Within GGA-PBEsol, SrCoGe3 in I4mm (compare: mixture) is found to have a volume in PBEsol of 18.35 Å³ per atom and a formation energy in PBEsol of -0.475 eV per atom. Within GGA-PBEsol, Hg2Cd in I4/mmm (compare: elements) is found to have a volume in PBEsol of 22.36 Å³ per atom and a formation energy in PBEsol of -0.015 eV per atom. ScZr6N8 in Fm-3m (compare: mixture) was studied in GGA-PBEsol, where its volume in PBEsol equals 12.21 Å³ per atom and its formation energy in PBEsol equals -1.836 eV per atom. CuGe2As3 in Cc (compare: mixture) was studied in GGA-PBEsol, where its volume in PBEsol equals 21.82 Å³ per atom and its formation energy in PBEsol equals -0.015 eV per atom. Within GGA-PBEsol, MnFe2Ge3 in Cmmm (compare: mixture) is found to have a volume in PBEsol of 14.04 Å³ per atom, a formation energy in PBEsol of -0.183 eV per atom and a largest moment on an atom in PBEsol of 1.72 μB. Experiment gives Co3O2(BO3) (Pbam) a volume of 9.47 Å³/atom (diffraction). Co3O2(BO3) in Pbam (compare: mixture) was studied in GGA-PBEsol, where its volume in PBEsol equals 8.73 Å³ per atom, its formation energy in PBEsol equals -1.268 eV per atom and its largest moment on an atom in PBEsol equals 2.26 μB. Hf2TiO6 in P42/mnm (compare: mixture) was studied in GGA-PBEsol, where its volume in PBEsol equals 11.73 Å³ per atom and its formation energy in PBEsol equals -3.356 eV per atom. CaFe3Al9 in C2/m (compare: mixture) was studied in GGA-PBEsol, where its volume in PBEsol equals 14.80 Å³ per atom, its formation energy in PBEsol equals -0.319 eV per atom and its largest moment on an atom in PBEsol equals 1.32 μB.